ordered ZnSnAs0.5P1.5 (C2)
functional: G0W0@r2SCAN (with r2SCAN's spin-orbit coupling added)
calculated direct QP gap (G₀W₀+SOC): 1.37 eV
calculated G0W0+SOC direct–fundamental gap difference: 0.00 eV

Zn2GeS4 (I-4), temperature: 300, bands: hse06, carriers: electrons, doping: 19
functional: strained cells' levels (r2SCAN, without spin-orbit coupling)
electron deformation potential: 4.6 eV

KZnAs (P-6m2)
functional: r²SCAN
cell volume per atom: 26.4 Å³/atom
experiment: KZnAs (P63/mmc): volume = 26.43 Å³/atom (diffraction)

SmAl3Br12 (P3_121), (10-12) surface
functional: r2SCAN+rVV10
surface energy σ: 0.18 J m⁻²

Zr4AuIn3 (P4/mmm), spin-orbit: if heavy
functional: the Boltzmann equation for a metal (on r2SCAN's electron-phonon coupling, with PBEsol's spin-orbit correction)
ρ_ph(300 K) from r2SCAN with any SOC correction: 36.11 μΩ cm
ρ_el-ph (T = 300 K, lowest-resistivity direction): 28.15 μΩ cm
maximum-to-minimum directional resistivity ratio: 2.95
electron mean free path λ at 300 K (r2SCAN, with any SOC correction): 4.4 nm
Drude relaxation time at 300 K (r2SCAN, with any spin-orbit correction): 9.6 fs
ρ(300 K) for 8 nm × 8 nm wire (r2SCAN, SOC-corrected where applicable): 36.6 μΩ cm

BaCu2SnSe4 (Ama2), temperature: 300, mass of: Cu, mass: 300.0
functional: Boltzmann equation in r2SCAN, with Cu's mass set to 300
directionally averaged κ_L at 300 K from the r2SCAN phonon BTE with one element's mass altered: 0.63 W m⁻¹ K⁻¹
maximum directional κ_L at 300 K from the r2SCAN phonon Boltzmann transport equation with one element's mass modified: 0.72 W m⁻¹ K⁻¹
smallest principal component of the lattice thermal conductivity tensor at 300 K from the Boltzmann transport equation with r²SCAN and a modified mass for one element: 0.53 W m⁻¹ K⁻¹
κ_L,max/κ_L,min at 300 K (r²SCAN, BTE, mass of one element modified): 1.35
isotopically pure average lattice thermal conductivity at 300 K (r2SCAN, BTE, one element's mass changed): 0.64 W m⁻¹ K⁻¹
r²SCAN BTE mode-averaged phonon linewidth normalized by frequency at 300 K with mass substitution on one element: 4.45 %

Ca4Ti3O10 (Pbca), (001) surface
functional: r²SCAN
surface energy σ: 0.92 J m⁻²

Na2MnO3 (C2/m), (10-1) surface
functional: r2SCAN+U
surface energy σ: 0.74 J m⁻²

BaGa2SiSe6 (P1)
functional: r²SCAN
shear modulus G: 16 GPa
modulus of elasticity in tension: 40 GPa

Ta4Nb4Ru (R3), (10-11) surface
functional: r2SCAN+rVV10
surface energy σ: 3.08 J m⁻²

PbTiS2 (R-3m)
functional: r2SCAN+rVV10
net spin moment: 0.00 μ_B/atom

Er5Pt2Tl4 (Pbam)
functional: Meep, on r2SCAN
extinction ratio of the wire-grid polariser at a wavelength of 365 nm: 25.1 dB
wire-grid polarizer transmittance at 365 nm: 66 %

BaSrZn (P4/nmm)
functional: vdW-DF-cx
enthalpy of formation: -0.15 eV per atom

HgGa4As4Se (R3m)
functional: r²SCAN
bulk modulus B_0: 67 GPa

Ti2Ge (P6_3/mmc)
functional: rev-vdW-DF2
min. optical phonon freq. (Γ point): 122 1/cm
maximum phonon frequency ω_max at the Gamma point (no NAC): 309 1/cm

LaLu3S6 (P2_1/m), (30-1) surface
functional: r²SCAN
ionization potential (IP): 6.24 eV